Computed values

At the DFT-PBEsol level, SrPb2S3 (Immm, #71) shows a hole effective mass (harmonic mean over directions) of 0.247 m0, an isotropic shear modulus μ (Hill approximation) of 31.02 GPa, a VRH-averaged elastic modulus E of 78.96 GPa, a Poisson's ratio (Voigt–Reuss–Hill average) of 0.273 and a longitudinal wave velocity of the polycrystalline aggregate of 3.954 km s⁻¹.

According to DFT-PBEsol, PdPtHf4 (P4/mmm, #123) has a DOS near EF (about ±0.2 eV) of 0.550 states/eV per atom, an isotropic shear modulus μ (Hill approximation) of 68.04 GPa, a VRH-averaged elastic modulus E of 178.2 GPa, a single-crystal elastic constant C11 of 254.9 GPa, a single-crystal elastic constant C12 of 108.3 GPa and a single-crystal elastic constant C13 of 126.8 GPa.

According to DFT-PBEsol, Pt2Ge (I4/mmm, #139) has a ρ(300 K) of 6 μΩ·cm.

At the DFT-HSE06 level, Rb4H2O2BrCl (Pm, #6) shows a ΔEf of -1.6 eV per atom.

According to HSE06+D3(BJ), Al3Ga5TeSe7 (P3m1, #156) (remark: without LO-TO splitting) has a top zone-centre optical mode of 472 cm-1.

At the DFT-HSE06 level, Mg4SeTe3 (I-42m) (-1.6% biaxial strain in the (001) plane) shows a computed smallest direct gap of 3.104 eV.

According to PET-OMat-S+D3(BJ) (machine-learned potential), Na2Rb4AsP (P-6m2, #187) (with the lattice vectors of K4Na2AsP) has a lowest Γ-point phonon frequency excluding acoustic modes (imaginary reported as negative) of 54.06 cm-1.

At the DFT-PBEsol level, ZnNa2GeSeS3 (Cm, #8) shows an average volume per atom of 22 A^3/atom.

According to QSGW, h-BN (P63/mmc, #194) (under uniaxial strain of -0.75% in the [1-100] direction) has a computed smallest direct gap of 7.444 eV. Experimentally, BN (hexagonal layered, P63/mmc) has a smallest direct gap of 6.36 eV (film, 300 K, photocurrent excitation spectroscopy).

At the DFT (LDA) level, InAu3Sc4 (R-3m, #166) ((10-10) plane strained biaxially by +2%) shows a DOS near EF (about ±0.2 eV) of 0.868 states/eV per atom, an energy difference ΔE with respect to the unstrained lattice of 8.346 meV per atom and an average in-plane normal stress (+ tensile, − compressive) of 3.373 GPa.

At the GW (G0W0@r2SCAN) level, NbZr2YO8 (I-4, #82) shows a computed E_gap of 5.2 eV.

According to TM, Mo3ZrC2N2 (Pmmm, #47) (remark: doubtful: it includes the strain energy of another functional's geometry) has a ΔEf of -0.4 eV per atom.

At the DFT-PBEsol level, ZnPt2CaSr (Imm2, #44) shows a B0 of 82 GPa.

At the DFT-r2SCAN level, RuRbKS2Cl4 (I-4m2, #119) shows an average volume per atom of 26 A^3/atom.

At the DFT-HSE06 level, Ni4RhTa (F-43m, #216) ((001) plane strained biaxially by +0.75%) shows an average volume per atom of 12 A^3/atom.

At the DFT-PBEsol level, Hg2Cd2Mg2Te5S (C2, #5) shows a hole effective mass (harmonic mean over directions) of 0.156 m0, an isotropic shear modulus μ (Hill approximation) of 13.75 GPa, a VRH-averaged elastic modulus E of 37.19 GPa, a maximum phonon frequency at Γ (simulation cell) of 310.1 cm-1, an enthalpy of mixing ΔH_mix from the Imm2 end members MgCdHgS3 and MgCdHgTe3 of -5.078 meV per atom and a Poisson's ratio (Voigt–Reuss–Hill average) of 0.352.

According to DFT-r2SCAN, Cu2SiTe3 (Cm, #8) has an average volume per atom of 26 A^3/atom.

According to DFT-HSE06, NbIrPb (F-43m) has an average volume per atom of 20 A^3/atom.

At the DFT-PBEsol level, AlRu4Nb3 (Cmmm, #65) shows an average volume per atom of 15 A^3/atom.

At the AM05 level, NiAs-type BaO (P63/mmc, #194) ((10-10) in-plane biaxial strain of +2%, no out-of-plane cell relaxation) shows a lowest Γ-point phonon frequency excluding acoustic modes (imaginary reported as negative) of 74.79 cm-1.

According to HISS, Ga2CdZn3P2N8 (P1, #1) has a conduction-band effective mass of 0.34 m0.

At the DFT-PBEsol level, AlIn4As3Sb2 (Imm2, #44) shows a B0 of 52 GPa.

At the DFT-PBEsol level, B3N2P (I-4m2, #119) (-2.4% uniaxial deformation along [110], cell otherwise fixed) shows an energy difference ΔE with respect to the unstrained lattice of 7.641 meV per atom and a σ (uniaxial, tension positive) of -13.36 GPa.

According to r2SCAN+D4, Ag3SbS2Se2 (C2) (remark: doubtful: the gap is so narrow that the bands may be inverted) has a hole effective mass (harmonic mean over directions) of 0.186 m0.